Simulation summary

crystal, symmetry, functional, remark, result, lab value
potassium disilicate, Cc, vdW-DF3-opt2, -, mean atomic volume 15 Å³/atom, "volume = 15.15 Å³/atom (150 K, diffraction)"
helvite (Be3Mn4O12SSi3), -, BEEF-vdW, -, formation energy per atom -2.3 eV/atom, -
CoSn-type PbRh, -, DFT (PBEsol), -, lattice parameter a 5.664 Å; cell parameter along the c axis 4.440 Å, "a = 5.678, c = 4.428 Å (diffraction)"
Ru2TiSi, Fm-3m, DFT (PBE), -, lattice parameter a 5.997 Å, "a = 5.96 Å (L2_1, powder, XRD Rietveld refinement)"
As2K3S8Sm, C2/c, vdW-DF-cx, -, mean atomic volume 27 Å³/atom, "volume = 27.49 Å³/atom (220 K, diffraction)"
ilmenite nickel titanate, R-3, PBEsol+U, "of the electrons alone, at long wavelengths, on the crystal relaxed again in that", real part of the refractive index 2.42; double refraction 0.202, -
zinc disulfide, Pa-3, DFT (PBE), -, mean atomic volume 18 Å³/atom, -
rhodium, -, MS2, -, isotropic modulus of rigidity 175 GPa; E_iso 439 GPa; ν (polycrystalline) 0.254; elastic tensor component C11 474 GPa; elastic tensor component C12 208 GPa; elastic tensor component C13 208 GPa, "shear modulus = 153 GPa, Young's modulus = 386.4 GPa (fcc), Poisson's ratio = 0.27, C11 = 413 GPa (fcc, 300 K), C12 = 194 GPa (single crystal)"